r²SCAN predicts that Mg5NiAu6 [Immm] has a plasma frequency of 6.14 eV, a rms Fermi velocity of 8.33 ×10⁵ m/s, a resistivity times mean free path of 11.6 ×10⁻¹⁶ Ω m², a lowest plasma frequency of 5.87 eV, a highest plasma frequency of 6.44 eV and a resistivity times mean free path along best axis of 10.7 ×10⁻¹⁶ Ω m². r²SCAN gives BaLa3Al2 [Pmc21] a plasma frequency of 1.86 eV, a rms Fermi velocity of 2.17 ×10⁵ m/s, a resistivity times mean free path of 33.2 ×10⁻¹⁶ Ω m², a lowest plasma frequency of 1.45 eV, a highest plasma frequency of 2.16 eV and a resistivity times mean free path along best axis of 25.1 ×10⁻¹⁶ Ω m². r²SCAN predicts that orthorhombic Co2Fe2Pt3 [Cmmm, No. 65] has a resistivity times mean free path along worst axis of 19.8 ×10⁻¹⁶ Ω m² and a spin polarisation of current of 54 %. r²SCAN gives CoMn2S4 [Fd-3m] an absorption of a small sphere in water (400 to 700 nm) of 15 μm²/μm³ and an absorption of a small sphere in water (700 to 1350 nm) of 11 μm²/μm³. r2SCAN+rVV10 predicts that rhombohedral AlAsCdSe [R3m, No. 160] has a hole mass (in the ab plane) of 0.41 m_e and a hole mass (along c) of 1.4 m_e. r²SCAN gives cubic CaIn2Sc [Fm-3m, No. 225] an interband ε2 (0.5 eV) of 23, an interband ε2 (0.75 eV) of 17, an interband ε2 (1 eV) of 22, an interband ε2 (1.25 eV) of 22, an interband ε2 (1.5 eV) of 17 and an interband ε2 (2 eV) of 23. HSE06 gives orthorhombic GaO4Ta [Cmmm, No. 65] a calculated least direct gap of 3.63 eV, a calculated band gap with spin-orbit coupling of 3.64 eV and a calculated least direct gap with spin-orbit coupling of 3.64 eV. When GaO4Ta (P2/c) is measured, the band gap is 4.61 eV (powder, diffuse reflectance). r2SCAN+rVV10 gives NiAl2Se4 [R-3m] a mean Bader charge (Ni) of 0.74 e, a mean Bader charge (Al) of 2.19 e and a mean Bader charge (Se) of -1.28 e. r²SCAN predicts that trigonal PtSn6Sr2 [P-3m1, No. 164] has a nearest neighbours (Pt–Sn) of 2.76 Å and a nearest neighbours (Sr–Sn) of 3.45 Å. r2SCAN+rVV10 shifted to the HSE06 gap gives trigonal I6SnTh [P-31c, No. 163] a refractive index at 589 nm (across c) of 2.67 and a refractive index at 589 nm (along c) of 2.72. r2SCAN shifted to the HSE06 gap gives hexagonal Ge2K3Nb3O13 [P-62m, No. 189] a refractive index at 589 nm (across c) of 2.04 and a refractive index at 589 nm (along c) of 2.17. r2SCAN shifted to the HSE06 gap gives monoclinic CaGa2O6Si [C2/c, No. 15] an onset of direct absorption at 1 per μm of 5.24 eV, a calculated onset above band gap of 0.28 eV, an onset of direct absorption at 10 per μm of 6.34 eV, a direct absorption at 589 nm of 0.00 per μm and an efficiency of an ideal solar cell 0.5 μm thick by direct absorption of 0.0 %.